First-principles data

Formula  Symmetry  System  Theory  Volume [Å³ per atom]  observed
orthorhombic PtGe  -  under biaxial strain of +2.25% in the (001) plane  PET-OMat-S (machine-learned potential)  17.1  unstrained PtGe (Pnma): volume = 16.08 Å³/atom (diffraction)
In4O4SSe  Pmmm, #47  under biaxial strain of +1% in the (001) plane  GGA-PBEsol  17.6  -
ordered Mg0.5Zn0.5O  R-3m, #166  uniaxial strain ε = +1.5% along [0001]  optB88-vdW  9.9  -
B1 CsI  -  -  PET-MAD-S 1.6 (machine-learned potential)  58.6  CsI (Pm-3m): volume = 47.62 Å³/atom (diffraction)